Crystal & Space group & System & observed & Theory & Volume [Å3/atom] \\
\hline
tetragonal strontium metatantalate & #123 & +1% equibiaxial strain in (001) & unstrained SrTa2O6 (Pnma): volume 13.12 Å³/atom (diffraction) & DFT-r2SCAN & 14.0 \\
Pb2ZnS2Se & Cmc21 & - & - & PET-OMAD-S (machine-learned potential) & 27.8 \\
InGaCdO4 & R3m & - & - & optB88-vdW & 13.3 \\
rhombohedral BaPtGe2 & #166 & - & - & DFT-r2SCAN & 23.6 \\